Ir substituting for Mg in geikielite (MgTiO3) [R-3] (1 in 8) was studied in PBEsol, where its substitution energy E_sub equals 6.88 eV.

Within HSE06, the (10-10) surface of ScGaAl2O6 [P-3m1] (10.9 Å film) is found to have a VBM depth below vacuum of 7.05 eV.

N_S in hexagonal ordered Hf2Se0.5S0.5 [P-6m2] (1 of 4 replaced) was studied in r2SCAN+SOC (remark: doubtful: it includes the strain energy of another functional's geometry), where its substitution energy E_sub equals 1.05 eV.

monoclinic Ni2Sn2Sb [P2_1/m] was studied in r2SCAN-L (remark: doubtful: it includes the strain energy of another functional's geometry), where its formation energy equals -0.06 eV per atom.

monoclinic Ti3Co3Pt2Al2 [C2/m] was studied in GAM, where its magnetic moment per atom equals 0.35 Bohr magnetons per atom.

Within LDA, the (110) surface of tetragonal aluminum monoxycarbide (Al2CO) [I-42d] (t_film = 4.7 Å) is found to have a CBM depth below vacuum of 4.58 eV.

Within HISS, the (11-20) surface of rhombohedral zinc oxide (ZnO) [R3m] (t_film = 4.8 Å) is found to have a CBM depth below vacuum of 3.38 eV. When ZnO (P63mc) is measured, the electron affinity is 4.38 eV ((11-20) face).

The (10-10) surface of SrLa2 [P-3m1] (9.8 Å film) was studied in HSE12s, where its calculated band gap equals 0.00 eV.

Within PBEsol, the (100) surface of orthorhombic NbFeGe [Pnma] (t_film = 12.5 Å) is found to have a work function Φ of 4.90 eV.

Within SevenNet-l3i5 (machine-learned potential), CaMgZn2Al [I-4m2] (remark: without LO-TO splitting) is found to have a highest optical phonon frequency at Γ of 236 cm-1.

Within DD-r2SCANH, layered lithium niobite is found to have a calculated widest band gap in the vicinity of the Fermi level of 2.433 eV and a calculated energy gap between occupied and unoccupied states of 2.433 eV.

Within r2SCAN, Cd_V in tetragonal scheelite bismuth vanadate [I4_1/a] (1 of 4 replaced) is found to have a total magnetic moment per cell of 1 μ_B and a maximum spin magnetic moment on a single atom of 0.236 μ_B.

Zn substituting for Au in LiAuP2 [Cc] (1 in 10) was studied in r2SCAN, where its a-axis lattice constant equals 6.459 angstrom, its b equals 9.671 angstrom, its cell length c equals 5.409 angstrom, its ⟨d⟩ from the doped site to its 2 NNs equals 2.376 angstrom and its ΔV/V (per-atom volumes) equals -0.865 %.

The (11-20) surface of FeCo3Pd2 [P3m1] (7.8 Å film) was studied in PET-OMat-S (machine-learned potential), where its surface energy per unit area equals 1.87 J/m².

Within TM, Nb_Ir in rutile iridium oxide (1 of 8 replaced) is found to have a density of states N(E) averaged over approximately E_F ± 0.4 eV of 0.416 states/eV per atom.

Si_Al (site 4 of 4) in monoclinic ordered Ga0.5Al0.5As0.875Sb0.125 [Cm] (1 of 8 replaced) was studied in r2SCAN, where its a-axis lattice constant equals 26.41 angstrom, its b equals 4.093 angstrom, its cell length c equals 6.992 angstrom, its ⟨d⟩ from the doped site to its 4 NNs equals 2.429 angstrom and its ΔV/V (per-atom volumes) equals -0.002 %.

Within r2SCAN, S substituting for O in cubic perovskite SrFeO3 [Pm-3m] (1 in 24) is found to have a density of states N(E) averaged over approximately E_F ± 0.4 eV of 0.187 states/eV per atom, a spin polarisation in the vicinity of the Fermi level of 10.28 %, a total magnetic moment per cell of 31.55 μ_B and a maximum spin magnetic moment on a single atom of 3.330 μ_B.

The (001) surface of monoclinic Ba8AuIn2 [C2/m] (t_film = 7.6 Å) was studied in HSE06, where its work function Φ equals 2.47 eV.

Within HSE06, the (010) surface of orthorhombic Mg2CdS2Se [Cmc2_1] (t_film = 7.1 Å) is found to have a calculated band gap of 3.50 eV.

triclinic ZrSe2Br2 [P-1] was studied in rVV10, where its formation energy equals -1.26 eV per atom.

Within r2SCAN+rVV10, Al substituting for Ni in TiNiP [Pnma] (1 in 8) (remark: doubtful: it includes the strain energy of another functional's geometry) is found to have a substitution energy E_sub of 1.50 eV.

Within LDA+SOC, the (11-20) surface of trigonal CaAg2S2 [P-3m1] (t_film = 4.1 Å) is found to have a VBM depth below vacuum of 4.85 eV.

Within HSE06+D3(BJ), monoclinic VTeSe4 [C2/m] is found to have a magnetic moment per atom of 0.17 Bohr magnetons per atom.

As_S (site 2 of 3) in trigonal SnPt4S3Se7 [P3m1] (1 of 12 replaced) was studied in r2SCAN+D3(BJ), where its a-axis lattice constant equals 3.703 angstrom, its cell length c equals 26.54 angstrom, its ⟨d⟩ from the doped site to its 3 NNs equals 2.506 angstrom and its ΔV/V (per-atom volumes) equals -0.953 %.

Within BEEF-vdW, neutral As_i in triclinic AuAsTe [P-1] (30-site supercell) is found to have a density of states N(E) averaged over approximately E_F ± 0.4 eV of 0.359 states/eV per atom.

Within PBEsol, the (110) surface of tetragonal Ti2Te [I4/mmm] (t_film = 12.3 Å) is found to have a density of states N(E) averaged over approximately E_F ± 0.2 eV of 1.254 states/eV per atom.

Within PBEsol, the (010) surface of monoclinic Sr2AgAl [P2_1/m] (t_film = 11.6 Å) is found to have a density of states N(E) averaged over approximately E_F ± 0.2 eV of 0.740 states/eV per atom.

The (010) surface of monoclinic Co2AgCu2Al5 [Cm] (t_film = 4.0 Å) was studied in r2SCAN, where its work function Φ equals 4.43 eV.

cubic Fr2ScTlBr6 [Fm-3m] was studied in RS-DDH, where its calculated widest band gap in the vicinity of the Fermi level equals 5.093 eV and its calculated energy gap between occupied and unoccupied states equals 5.093 eV.

In_Si in tetragonal Rh3Si [I4/mcm] (1 of 8 replaced) was studied in r2SCAN+SOC, where its density of states N(E) averaged over approximately E_F ± 0.4 eV equals 0.830 states/eV per atom.

Neutral Si_i in tetragonal CaIrPtSi2 [P4/nmm] (30 atoms per supercell, pure elements as reference) was studied in r2SCAN (remark: doubtful), where its E_f equals 2.97 eV.

Within HSE06, the (100) surface of orthorhombic Ni5Ge [Cmmm] (t_film = 3.5 Å) (remark: doubtful: the cells may be in different spin or electronic states, so their differences needn't come from the stated change) is found to have a density of states N(E) averaged over approximately E_F ± 0.2 eV of 0.242 states/eV per atom, a spin polarisation in the vicinity of the Fermi level of 27.18 % and a maximum spin magnetic moment on a single atom of 0.930 μ_B.